DFT results

Zr$_3$N$_2$ (R$\bar{3}$c, rhombohedral), spin-paired calculation | DFT-r2SCAN | volume 14.5 Å³ per atom
In$_5$AuSe$_8$ (P$\bar{4}$2m, tetragonal) | r2SCAN+rVV10 | volume 28.0 Å³ per atom
Al$_2$CaO$_4$-II | SCAN | volume 12.4 Å³ per atom [experiment: volume 12.73 Å³/atom (diffraction)]
CuPSe (Pnma, orthorhombic) | DFT-PBEsol | volume 18.9 Å³ per atom
ZnHgSe$_2$ (R3m, rhombohedral) | rev-vdW-DF2 | volume 26.4 Å³ per atom
HfCa$_{16}$Ge$_{15}$O$_{48}$ (P$\bar{1}$, triclinic) | r2SCANh | volume 10.4 Å³ per atom
AgBiGeTe3 (Imm2) | r2SCAN+rVV10 | volume 28.3 Å³ per atom
Cu$_4$Pt$_3$ (R$\bar{3}$, rhombohedral) | DFT-r2SCAN | volume 13.1 Å³ per atom
AgHg2GaTe4 (I-42m) | HSE06+D3 | volume 31.3 Å³ per atom
Sr24Ge7O36(CO4) (I-4m2) | r2SCANh | volume 14.5 Å³ per atom
TiPb$_4$O$_6$ (Cc, monoclinic) | DFT-HSE06 | volume 19.8 Å³ per atom
LaKSiO$_4$ (Pnma, orthorhombic) | DFT-r2SCAN | volume 13.9 Å³ per atom
Ta$_{15}$NiZn$_8$N$_{32}$ (C2, monoclinic) | DFT-r2SCAN | volume 11.8 Å³ per atom
Bi$_3$Sr$_5$ (P6$_3$/mcm, hexagonal) | DFT-r2SCAN | volume 38.6 Å³ per atom
Sr2PbO4-type SnCd$_2$O$_4$ | DFT-r2SCAN | volume 12.7 Å³ per atom [experiment: volume 12.51 Å³/atom (diffraction)]
Bi6WO12 (R-3) | DFT-r2SCAN | volume 15.5 Å³ per atom
Pd$_7$Se$_2$ (P2$_1$/c, monoclinic) | r2SCAN+rVV10 | volume 15.6 Å³ per atom [experiment: volume 15.46 Å³/atom (diffraction)]
Cd$_3$Ca (Pnma, orthorhombic) | DFT-r2SCAN | volume 24.6 Å³ per atom
Sr4AlTaO8 (Cmmm) | DFT-r2SCAN | volume 13.5 Å³ per atom
Sn$_4$Te$_3$S (P2/c, monoclinic) | r2SCAN+rVV10 | volume 30.5 Å³ per atom
InAuSe$_2$ (I$\bar{4}$2m, tetragonal) | DFT-r2SCAN | volume 28.9 Å³ per atom
Ti$_2$Mn$_2$CoS$_8$ (C2/m, monoclinic) | DFT-r2SCAN | volume 17.6 Å³ per atom
InMg$_7$Pr$_{24}$ (P4/mmm, tetragonal) | DFT-r2SCAN | volume 32.4 Å³ per atom
Co8AuGe8Te7 (P1) | DFT-r2SCAN | volume 17.7 Å³ per atom
pyrochlore Ti$_2$Lu$_2$O$_7$ (Fd$\bar{3}$m, cubic) | HSEsol | volume 11.1 Å³ per atom
TlCdEu$_2$ (Fm$\bar{3}$m, cubic) | r2SCAN+rVV10 | volume 29.6 Å³ per atom
W$_2$Sc$_5$C$_7$ (C2/m, monoclinic) | r2SCAN+rVV10 | volume 11.7 Å³ per atom
NiSi$_3$ (P2$_1$/m, monoclinic) | DFT-r2SCAN | volume 14.0 Å³ per atom
LaRh3Si2 (Imma) | DFT-r2SCAN | volume 16.4 Å³ per atom
AgNi$_6$Y$_{12}$ (Im$\bar{3}$, cubic) | DFT-r2SCAN | volume 24.0 Å³ per atom
Hg3In2Se6 (C2) | DFT-HSE06 | volume 29.4 Å³ per atom
AlCu$_2$Sm (P6$_3$/mmc, hexagonal) | DFT-r2SCAN | volume 18.1 Å³ per atom